Computed values

Calculations on the (010) surface of WP2 [Cmc21] (16.8 Å film) with PBEsol yield a density of states within about 0.2 eV of the Fermi level of 0.332 states/eV per atom. With HSE06@PBE, we obtain for a (010)-oriented ordered Na0.5Li0.5AlSe2 surface [#20] (film 9.6 angstroms in thickness) an ionization potential of 5.02 eV. Calculations on D019 Ni3Sn with SevenNet-l3i5 (machine-learned potential) yield a volume of 12.9 Å³/atom. As measured, Ni3Sn (P63/mmc) has a volume of 12.89 Å³/atom (diffraction). With PBEsol, we obtain for WMo2 [Fmmm] a lattice constant a of 3.138 Å, a lattice constant b of 4.439 Å, a lattice constant c of 13.30 Å, a density of 13.48 g/cm³, a mean distance to the nearest neighbour of 2.711 Å and a shortest distance between two atoms of 2.707 Å.